Simulation summary

| Crystal | Space group | experiment | Functional | Remark | Average volume per atom [Å3/atom] |
|---|---|---|---|---|---|
| ZrIrSn | P-62c | ZrIrSn (P-62m): volume = 18.88 Å³/atom (diffraction) | PET-OMat (a learned potential that was trained on PBE), at its own relaxed structure and not DFT's | - | 19.5 |
| alpha-tungsten silicide | - | volume = 13.48 Å³/atom (diffraction) | vdW-DF-cx | - | 13.5 |
| Re2C | P63/mmc | - | r2SCANh | - | 11.4 |
| body-centered tetragonal indium metal | - | volume = 25.49 Å³/atom (diffraction) | optB86b-vdW | - | 26.5 |
| CaSi2B2O8 | Pnma | volume = 10.46 Å³/atom (diffraction) | HSE06+D3 | - | 10.3 |
| K2Zn(CN)4 | Fd-3m | volume = 22.41 Å³/atom (diffraction) | LDA | - | 20.4 |
| beta-Ag8SnSe6 | - | volume = 22.80 Å³/atom (diffraction) | HSEsol | it relaxed far from the starting structure | 22.4 |
| α-Fe2O3 | R-3c | volume = 10.04 Å³/atom (diffraction) | r²SCAN | - | 9.9 |
| Nowotny–Juza lithium zinc nitride | - | volume = 9.67 Å³/atom (diffraction) | HSE06+D3 | - | 9.2 |
| cubic titanium(IV) bromide | - | volume = 35.67 Å³/atom (diffraction) | r2SCAN0 | - | 38.0 |
| AlB2-type HfB2 | P6/mmm | volume = 9.90 Å³/atom (diffraction) | PBE0 | - | 9.9 |
| FeSi2 (iron disilicide) | Cmce | volume = 12.54 Å³/atom (diffraction) | revPBE+D3 | - | 11.9 |
| full-Heusler Ru2VSi | - | - | r2SCAN+rVV10 | - | 12.7 |
| cubic sodium wolframate | - | volume = 13.59 Å³/atom (298 K, diffraction) | GGA-PBEsol | - | 13.6 |
| NaCl-type strontium monotelluride | - | - | HSE | - | 37.5 |
| Li2EuGeS4 | I-42m | - | optB86b-vdW | - | 20.1 |